When Li₂SiSe₃ (Imm2) is calculated with AM05, the hole mass (harmonic mean over directions) is 0.867 m_e.
We ran optB88-vdW on ordered PtSe₁.₅Te₀.₅ (P3m1) (+1% uniaxial strain along [1-100]) and found that its volume is 23 Å³/atom.
When VRu₂ (Immm) (+1.6% biaxial strain in the (100) plane) is calculated with DFT-r2SCAN, the volume is 14 Å³/atom.
We ran HISS on BaIrRhO₆ (P312) (remark: without LO-TO splitting) and found that its highest zone-center phonon frequency is 764 cm-1.
We ran HSE12 on PdInO₂ (R3̄m) and found that its density of states within about 0.2 eV of the Fermi level is 0.086 states/eV per atom.
We ran DFT-r2SCAN on HfWTi₂C₄ (Pmmm) and found that its density of states within about 0.2 eV of the Fermi level is 0.317 states/eV per atom.
We ran SOGGA on AgZn₂Ga (R3m) and found that its formation energy is 0.0 eV/atom.
When Ca₄CuZn (P4/mmm) (on the lattice of Ca4AuZn) is calculated with SG4, the density of states within about 0.2 eV of the Fermi level is 0.959 states/eV per atom.
Experimentally, Cu2O (Pn-3m) has a volume of 12.97 Å³/atom (diffraction). We ran vdW-DF3-opt2 on dicopper oxide (Fd3̄m) and found that its volume is 25 Å³/atom.
When HfZrN2O (I4mm) is calculated with DFT-PBEsol (remark: doubtful), the mean electron effective mass is 0.32 m_e.
When BaHfN2 (I-42d) is calculated with DFT-PBEsol, the static dielectric constant is 16.
We ran DFT-PBEsol on PbMg4SeTe4 (I4/mmm) (at 6 GPa) and found that its lowest optical phonon at the zone centre (negative if imaginary) is 30.64 cm⁻¹.
When Ga₄Pb (I4/m) is calculated with DFT-r2SCAN, the lowest optical phonon at the zone centre (negative if imaginary) is 15.37 cm⁻¹.
We ran DFT-r2SCAN on V₃Pd₂ (I4/mmm) and found that its density of states within about 0.4 eV of the Fermi level is 0.852 states/eV per atom.
We ran G0W0+BSE on NaAg2ScCl6 (R3) and found that its binding energy of the lowest direct exciton is 1.161 eV, its energy of the lowest bright exciton is 4.086 eV and its refractive index at 589 nm with excitons is 1.881.
When CoCuIn₃ (P3m1) (+1% biaxial strain in the (11-20) plane) is calculated with SCAN, the density of states within about 0.2 eV of the Fermi level is 0.349 states/eV per atom.